DFT results

compound & space group & system & functional & remark & result & expt. \\
\hline
Sb₂SeTe₂ & P2₁/m & neutral Sb vacancy (V(Sb)) (next to 1 Se and 5 Te), 40-atom cell, from the pure elements & r2SCAN+D4+SOC & doubtful: it includes the strain energy of another functional's geometry & formation enthalpy 1.06 eV & - \\
ordered In₀.₅Ga₀.₅P₀.₂₅As₀.₇₅ & C2 & neutral As vacancy (V(As)) (site 1 of 2), 32-atom cell, from the pure elements & AM05 & doubtful: it includes the strain energy of another functional's geometry & formation enthalpy 2.57 eV & - \\
La₂CrO₆ & C2/c & (001) facet, 4.0 Å film & HISS+SOC & - & calculated bandgap energy 4.56 eV & bulk La2CrO6 (C2/c): band gap = 2.39 eV (powder, diffuse reflectance absorption edge) \\
titanium trisulphide (TiS₃) & - & neutral antisite S on the Ti sublattice (S(Ti)) in a sheet, 32-atom cell, Ti-rich & DFT-PBEsol & - & formation enthalpy 7.83 eV & - \\
Sn₅Te₇ & P-3m1 & Sb-on-Sn substitution (Sb(Sn)) (site 3 of 3), 20% Sb & DFT-HSE06 & - & density of states N(E) averaged over approximately EF ± 0.4 eV 0.441 states/eV per atom & - \\
zinc metavanadate (ZnV₂O₆) & Amm2 & (110) facet, 5.6 Å film & HISS & - & calculated bandgap energy 4.24 eV & bulk ZnV2O6 (C2/m): band gap = 2.09 eV (powder, diffuse reflectance) \\
Mg₄VO₅ & I4/m & - & rMS-RPBEl & not the ground state; doubtful: it includes the strain energy of another functional's geometry & formation energy from the elements -2.41 eV/atom & - \\
ZrF4 & P21/c & (001) surface, 7.7 Å film & DFT-r2SCAN & - & E_vac − E_VBM 10.63 eV & - \\
Ti₆Rh₇Al₁₆ & Fm-3m & neutral Ti vacancy (V(Ti)), 29-atom cell & DFT-PBEsol & - & density of states N(E) averaged over approximately EF ± 0.4 eV 0.623 states/eV per atom & - \\
ordered CsCaAs₀.₅Sb₀.₅ & P4mm & - & r2SCAN0 & - & calculated bandgap energy 3.13 eV & - \\
ScTeS & Cmcm & Cl-on-Te substitution (Cl(Te)), 1 in 12 & DFT-r2SCAN & - & energy of substitution -1.73 eV & - \\
Sc₃TiIr₄ & P4/mmm & - & PET-MAD-S 1.6 (machine-learned potential) & - & formation energy from the elements -1.09 eV/atom & - \\
GeSi2 & I41/amd & (110) surface, 9.6 Å film, hydrogen-capped & optPBE-vdW & - & E_vac − E_VBM 5.16 eV & - \\
cobalt metal (Co) & - & slab cut parallel to the (0001) plane, about 10 Å thick, with Ir for the outermost Co & PBEsol+SOC & - & work function 5.47 eV & - \\
disodium peroxide (NaO) & P6₃/mmc & - & DFT-HSE06 & - & cell volume per atom 12.4 A^3/atom & NaO (P-62m): volume = 12.48 Å³/atom (diffraction) \\
lithium monophosphide (LiP) & P2₁/c & (010) facet, 4.9 Å film & r2SCAN+rVV10 & - & E_vac − E_CBM 4.06 eV & - \\
CoNb₂Se₆ & C2/m & - & rev-vdW-DF2 & - & cell volume per atom 21.3 A^3/atom & - \\
Sr₄IrRuO₈ & Cmmm & - & DFT-r2SCAN & - & cell volume per atom 13.8 A^3/atom & - \\
Ca₂BiSbO₇ & Imma & - & SevenNet-0 (machine-learned potential) & - & Hill-averaged shear modulus GH 64.59 GPa; Young's modulus (Voigt–Reuss–Hill average) 163.7 GPa; Γ-point frequency of the computational cell's topmost phonon branch 751.0 cm⁻¹; ΔE_mix vs. Imma Ca₂Bi₂O₇ and Imma Ca₂Sb₂O₇ 21.36 meV per atom; Hill-averaged Poisson ratio 0.268; vL (polycrystal) 6.002 km/s & - \\
Pd4AuIn & C2/m & - & PET-MAD-S 1.6 (machine-learned potential) & - & incompressibility 143 GPa & - \\
Al₂NP & Pmn2₁ & - & PBE0-1/3 & - & calculated width of the largest electronic gap close to EF 2.219 eV; calculated HOMO-LUMO energy gap ΔEHL 2.219 eV & - \\
Bi₃SbS₆ & Cmc2₁ & (100) facet, 10.9 Å film & DFT-r2SCAN & doubtful: the cells may differ in a second way, such as a distortion that only some of them made, so their differences needn't come from the stated change & surface energy γ 0.05 J m⁻² & - \\
Ca₂Pt₂Cd & Immm & - & BEEF-vdW & doubtful: it includes the strain energy of another functional's geometry & formation energy from the elements -0.80 eV/atom & - \\
RaGa₂SiSe₆ & P1 & neutral interstitial H (Hᵢ), 30-atom cell & r2SCAN0 & - & calculated HOMO-LUMO energy gap ΔEHL 2.635 eV; total spin magnetic moment of the cell 1 Bohr magnetons; maximum site-projected spin moment 0.227 Bohr magnetons & - \\
GaAlBAs₃ & Imm2 & - & DFT (LDA) & doubtful & effective mass of electrons 0.34 m0 & - \\
FeCo₄Ni₃ & R3m & - & MACE-MPA-0 (machine-learned potential) & without LO-TO splitting & highest optical phonon frequency at Γ 259 cm⁻¹ & - \\
ScCuSSe & C2/m & (100) surface, 12.4 Å film & DFT-r2SCAN & - & surface energy γ 0.39 J m⁻² & - \\
Ba₉Ga₄ & I4/m & - & optB88-vdW & - & density of states N(E) averaged over approximately EF ± 0.4 eV 1.116 states/eV per atom & - \\
In₃Se₄ & R-3m & Ir-on-In substitution (Ir(In)) (6-fold site), 1 in 12 & r2SCAN+D3(BJ) & doubtful & energy of substitution 1.37 eV & - \\
ordered Ge₁.₅Si₁.₅N₄ & P-6 & neutral interstitial F (Fᵢ), 28-atom cell, from the pure elements & DFT-r2SCAN & doubtful: a missing or small moment may come from starting with too little spin, or none & formation enthalpy -0.41 eV & - \\
Y₃Ni₂Zn & P4/mmm & - & DFT-PBEsol & - & incompressibility 83 GPa & - \\
Pd₄Cu₃As & I4/mmm & Ge-on-As substitution (Ge(As)), 1 in 4 & N12 & - & density of states N(E) averaged over approximately EF ± 0.4 eV 0.383 states/eV per atom & - \\